| formula | space group | system | method | remark | formation energy [eV per atom] | experiment |
|---|---|---|---|---|---|---|
| TiZrO$_4$ | P2$_1$2$_1$2, #18 | - | PBEsol | doubtful: it includes the strain energy of another functional's geometry | -3.3 | TiZrO4 (orthorhombic alpha-PbO2 type, disordered, Pbcn): formation enthalpy -2015 kJ/mol (powder, 298 K, oxide-melt solution calorimetry with tabulated oxide enthalpies) |
| bromargyrite (AgBr) | - | starting from the P21/m structure | PBEsol | - | -0.4 | formation enthalpy -100.37 kJ/mol, or -0.52013 eV/atom (298 K) |
| Cr$_3$Zr$_7$Dy$_3$As$_3$ | P-62m, #189 | - | PBE | - | -0.3 | - |
| In5P4As | R3m | - | AM05 | - | -0.2 | - |
| HgPbS$_2$ | R3m, #160 | - | LDA | - | -0.3 | - |
| VMoW$_2$S$_8$ | Pmm2, #25 | - | r²SCAN | doubtful: it includes the strain energy of another functional's geometry | -0.9 | - |
| Sn$_2$CSe$_6$ | C222, #21 | - | PBEsol | - | 0.3 | - |
| Sn$_2$GeSiTe$_8$ | P-42m, #111 | - | revPBE | doubtful: it includes the strain energy of another functional's geometry | 0.1 | - |
| Ga2TeSe | P-6m2 | - | r2SCAN+D3(BJ) | - | -0.5 | - |
| Ge$_4$S$_5$TeSe$_2$ | Cm, #8 | - | LDA | doubtful: it includes the strain energy of another functional's geometry | -0.2 | - |
| CuPt-ordered In$_2$AsSb | - | - | SCAN | doubtful: it includes the strain energy of another functional's geometry | -0.2 | - |
| rutile GeO$_2$ | - | - | rSCAN | doubtful: it includes the strain energy of another functional's geometry | -1.8 | formation enthalpy -580.1 kJ/mol, or -2.004 eV/atom (298.15 K) |
| Ba2InVO6 | P4/mmm | - | PBE | doubtful: it includes the strain energy of another functional's geometry | -2.5 | - |
| Co$_3$FeLi$_4$O$_8$ | R-3m, #166 | - | PBE | - | -1.5 | - |
| NaAgO | P4/mmm | - | WC | - | -0.8 | - |
| NiCd$_3$O$_4$ | I4mm, #107 | - | LDA | doubtful: it includes the strain energy of another functional's geometry | -1.0 | - |
| AlGa$_2$Sc$_3$N$_6$ | Cm, #8 | - | PBEsol | doubtful: it includes the strain energy of another functional's geometry | -1.3 | - |
| ScYGaN3 | Cm | - | LDA | - | -1.5 | - |
| W$_3$Na$_2$O$_9$ | P-3m1, #164 | - | PBE | doubtful: it includes the strain energy of another functional's geometry | -2.2 | - |
| ScGaO$_3$ | R3m, #160 | - | r²SCAN | doubtful: it includes the strain energy of another functional's geometry | -2.7 | - |
| MgGeN$_2$ | P3m1, #156 | - | PBE | - | -0.4 | - |
| Pb$_2$Hf$_3$Ca$_3$C$_2$ | P-4m2, #115 | - | PBEsol | - | -0.3 | - |
| W$_2$V$_2$Se$_7$Te | P3m1, #156 | - | PBE+D3(BJ) | - | -0.6 | - |
| OsMgP$_2$ | R3m, #160 | - | SevenNet-l3i5 (machine-learned potential) | - | -0.1 | - |